Calculated properties

At the DFT (PBE) level, SnGe3Si8 (space group No. 156) ([0001] axis strained uniaxially by -2%) shows a cell parameter a of 3.993 Å, a c lattice constant of 19.16 Å, a mass per unit volume of 3.524 g cm⁻³, a mean distance to the closest neighbouring atom of 2.390 Å, a shortest bond length from Sn to its first coordination sphere of 2.510 Å and a maximum first-shell Sn–neighbour separation r_max of 2.577 Å.
Experiment gives NbOI2 (C2) a = 15.113, b = 3.939, c = 7.528 Å (single crystal, 296 K, single-crystal X-ray diffraction, on the paper's own axes). At the PBE+D3(BJ) level, NbOI2 (space group C2) (-1% uniaxial strain along [001]) shows a cell parameter a of 15.22 Å, a cell length b of 3.893 Å, a c lattice constant of 7.436 Å, a mass per unit volume of 5.669 g cm⁻³, a mean distance to the closest neighbouring atom of 2.340 Å and a shortest bond length from Nb to its first coordination sphere of 1.853 Å.
At the DFT (r2SCAN) level, BaAl2HfO6 (space group P4/mmm) (at 7.5 GPa) shows a cell parameter a of 3.701 Å, a c lattice constant of 7.358 Å, a mass per unit volume of 7.673 g cm⁻³, a mean distance to the closest neighbouring atom of 1.974 Å, a shortest bond length from Ba to its first coordination sphere of 2.617 Å and a maximum first-shell Ba–neighbour separation r_max of 2.813 Å.
At the DFT (PBEsol) level, a sheet of GeBrI shows a cell parameter a of 4.089 Å, a mean distance to the closest neighbouring atom of 2.860 Å, a thickness between the outermost atoms of 3.316 Å, a shortest bond length from I to its first coordination sphere of 2.966 Å and a maximum first-shell I–neighbour separation r_max of 2.966 Å.